Calculated properties

| compound | space group | case | method | Tr(κL)/3 at room temperature (BTE, ML interatomic potential) [W/mK] | lattice thermal conductivity along the most conductive direction at room temperature from the Boltzmann transport equation with a machine-learned potential [W/mK] | smallest principal value of the MLIP-based BTE lattice thermal conductivity tensor at room temperature [W/mK] | max/min LTC anisotropy at room temperature (MLIP-BTE) | directionally averaged lattice thermal conductivity κL of the isotopically pure crystal at room temperature from the phonon BTE with an ML potential [W/mK] | MLIP-BTE average phonon linewidth normalized by frequency at room temperature [%] | lab value |
|---|---|---|---|---|---|---|---|---|---|---|
| YAl(BO₃)₂ | R3̄ | temperature: 300, grain: 20 | Boltzmann equation in PET-MAD, on a structure that the potential relaxed and DFT didn't | 9.06 | 9.22 | 8.75 | 1.05 | 9.13 | 1.59 | - |
| Be2SiO4 | R-3 | temperature: 300 | Boltzmann equation in PET-MAD, on a structure that the potential relaxed and DFT didn't | 59.98 | 81.01 | 49.46 | 1.64 | 60.50 | 0.29 | - |
| Zn4B6O13 | I-43m | temperature: 300, grain: 20 | Boltzmann equation in PET-MAD, on a structure that the potential relaxed and DFT didn't | 27.36 | 27.36 | 27.36 | 1.00 | 28.40 | 0.89 | thermal conductivity = 30 W/(m K) (298 K) |
| Zn2W3O8 | P63mc | temperature: 300, grain: 50 | Boltzmann equation in PET-MAD, on a structure that the potential relaxed and DFT didn't | 12.14 | 14.52 | 7.38 | 1.97 | 12.30 | 1.07 | - |